[MACE-MPA-0+D3(BJ) (machine-learned potential)] ICl (P21/c): volume = 36 Å³/atom; vs expt.: volume 35.72 Å³/atom (diffraction)
[r2SCAN] VRh (P2/m, no. 10), -1% (001) biaxial strain: calculated band gap = 0.0 eV